When monoclinic GeO<sub>7</sub>SiY<sub>2</sub> (No. 8) (-1% biaxial strain in the (010) plane) is calculated with DFT (r2SCAN), the hole mass (harmonic mean over directions) is 3.211 m_e. We ran DFT-PBEsol on orthorhombic In<sub>2</sub>N<sub>3</sub>Y (No. 71) and found that its hole mass (harmonic mean over directions) is 0.447 m_e, its shear modulus (Hill average) is 96.10 GPa, its Young's modulus (Hill average) is 243.0 GPa, its Poisson's ratio (Hill average) is 0.264 and its longitudinal speed of sound in a polycrystal is 6.290 km/s. When hcp silver (No. 194) (started as hcp) is calculated with EAM (force field), the bulk modulus is 105 GPa. Experimentally, Ag (fcc, Fm-3m) has a bulk modulus of 100 GPa (commercial purity). We ran optB88-vdW on h-boron nitride (No. 194) (-1% biaxial strain in the (0001) plane) and found that its volume is 8.8 Å³ per atom. As measured, unstrained BN (P63/mmc) has a volume of 9.04 Å³/atom (diffraction). When rhombohedral NSiTaV (No. 160) (at 1.5 GPa) is calculated with SCAN, the volume is 12.2 Å³ per atom. When tetragonal Pb<sub>4</sub>S<sub>2</sub>SeTe (No. 119) is calculated with DFT-PBE (remark: doubtful: the gap is so narrow that the bands may be inverted), the mean electron effective mass is 0.15 electron masses. When trigonal ordered Hf<sub>0.75</sub>Ti<sub>0.25</sub>S<sub>2</sub> (No. 164) is calculated with LDA (VWN) (remark: doubtful), the mean electron effective mass is 1.09 electron masses. We ran SevenNet-l3i5 (machine-learned potential) on InGaSb2 (P3m1) and found that its elastic constant C44 is 12.09 GPa, its Poisson's ratio (Hill average) is 0.317, its Vickers hardness (empirical estimate) is 2.178 GPa, its longitudinal speed of sound in a polycrystal is 3.172 km/s, its transverse speed of sound in a polycrystal is 1.642 km/s and its elastic Debye temperature is 170.2 K. When monoclinic Ca<sub>2</sub>HfO<sub>6</sub>Pt (No. 12) is calculated with PET-OMat-S (machine-learned potential), the shear modulus (Hill average) is 66.32 GPa, the Young's modulus (Hill average) is 171.8 GPa, the Poisson's ratio (Hill average) is 0.296, the longitudinal speed of sound in a polycrystal is 5.542 km/s, the transverse speed of sound in a polycrystal is 2.986 km/s and the elastic Debye temperature is 430.2 K. When tetragonal Al<sub>2</sub>CuNi (No. 123) is calculated with DFT-PBEsol, the bulk modulus is 152 GPa. When a sheet of WMo3S8 (+1.5% uniaxial strain along a shortest lattice vector) is calculated with DFT (r2SCAN), the hole mass (harmonic mean over directions) is 2.230 m_e, the energy relative to the unstrained cell is 2.542 meV/atom and the uniaxial stress, positive in tension is 1.918 N/m. We ran PET-OMat-S (machine-learned potential) on 2H-Si<sub>0.5</sub>Ge<sub>0.5</sub> (-2.4% biaxial strain in the (0001) plane) and found that its volume is 21.1 Å³ per atom.